Calculated properties

When a neutral Se vacancy in CaHf4Se8 (R-3m) is calculated with r2SCAN+rVV10, the total magnetic moment change ΔM upon vacancy formation is 0.00 μB. We ran the study of a defect (r2SCAN, against HSE06's band edges) on Co on the Ga site in Ga2SiS (No. 122) and found that its defect formation energy E_f (EF at midgap, most favorable chemical potentials) is 2.36 eV. Experimentally, HfGeS (P4/nmm) has a volume of 17.25 Å³/atom (diffraction). When HfGeS (No. 129) is calculated with r2SCAN+rVV10, the volume is 17.2 Å3/atom. When Ti2CdN (No. 194) is calculated with r2SCAN, the crystallographic density Dx is 6.47 g cm⁻³, the atomisation energy per atom is 4.91 eV/atom and the N(EF) is 0.484 per eV per atom. When KAg2SbS4 (P3221) is calculated with r2SCAN+rVV10, the crystallographic density Dx is 4.08 g cm⁻³, the formation energy with respect to competing phases is 14 meV per atom and the atomisation energy per atom is 3.26 eV/atom. We ran r2SCAN on the (310) facet of Th3Si2 (No. 127) and found that its γ_surf is 1.42 J/m^2. When the (210) facet of YIrSn (No. 62) is calculated with the study of adsorption in HSE06 (starting from r2SCAN's structures), the HSE06-calculated oxygen adsorption energy ΔE_O is -1.03 eV, the HSE06-calculated carbon adsorption energy ΔE_C is 3.20 eV and the difference in adsorption energies (C minus O) at the HSE06 level is 4.235 eV. We ran HSE06 with spin-orbit coupling on TiGeTe6 (No. 12) and found that its calculated band gap is 0.48 eV.